{"formula": "HfSn3S8", "sg": "I-42m", "xc": "HSE06", "calculated electronic band gap [eV]": 0.40}
{"formula": "cubic SrTiO3", "sg": "Pm-3m", "xc": "PBE0", "calculated electronic band gap [eV]": 4.01, "lab value": "band gap = 3.2 eV (bulk)"}
{"formula": "Sc2FeAlO6", "sg": "C2/m", "xc": "HSE06", "calculated electronic band gap [eV]": 0.00}
{"formula": "TlCl", "sg": "Pm-3m", "xc": "HSE03", "calculated electronic band gap [eV]": 2.80, "lab value": "band gap = 3.25 eV (CsCl structure, 4.2 K, indirect, X6+ to R6-)"}
{"formula": "SnO2", "sg": "C2", "xc": "PBEsol", "calculated electronic band gap [eV]": 2.35, "lab value": "SnO2 (P42/mnm): band gap = 3.6 eV (n-type)"}
{"formula": "CeLaRu4", "sg": "F-43m", "xc": "r2SCAN+rVV10", "calculated electronic band gap [eV]": 0.00}
{"formula": "BaAlBO3F2", "sg": "P-62c", "xc": "PBEsol", "calculated electronic band gap [eV]": 6.26, "lab value": "optical gap = 7.52 eV (UV absorption edge)"}
{"formula": "Al2AsP", "sg": "P3m1", "xc": "GW (G0W0 from PBE)", "calculated electronic band gap [eV]": 2.34}
{"formula": "CaH2O2", "sg": "P-3m1", "case": "under biaxial strain of +1.5% in the (0001) plane, other dimensions fixed", "xc": "GW (G0W0 from LDA)", "calculated electronic band gap [eV]": 6.82}
{"formula": "CaNb2O6", "sg": "Pbcn", "xc": "PBE0@PBE", "calculated electronic band gap [eV]": 6.43}
{"formula": "Hf2N2S", "sg": "P63/mmc", "case": "under biaxial strain of -4.5% in the (0001) plane, other dimensions fixed", "xc": "HSE06@PBE", "calculated electronic band gap [eV]": 1.92}
{"formula": "Ga4Al2N3P3", "sg": "P3m1", "xc": "HSE06", "calculated electronic band gap [eV]": 0.00}
{"formula": "CsCl-type CsI", "sg": "Pm-3m", "xc": "GW (G0W0 from PBE)", "calculated electronic band gap [eV]": 5.70, "lab value": "band gap = 6.3 eV (B2 (CsCl-type))"}
{"formula": "Ga3AlB2N6", "sg": "Cm", "xc": "LDA", "calculated electronic band gap [eV]": 2.94}
{"formula": "HfO2", "sg": "P42/nmc", "case": "+0.8% biaxial strain in the (001) plane", "xc": "PBE0@PBE", "calculated electronic band gap [eV]": 7.17, "lab value": "unstrained HfO2 (amorphous): band gap = 5.7 eV (electron energy loss spectroscopy)"}
{"formula": "Ga3Al3N4As2", "sg": "Pmm2", "case": "+2% uniaxial strain along [010]", "xc": "PBEsol", "calculated electronic band gap [eV]": 0.00}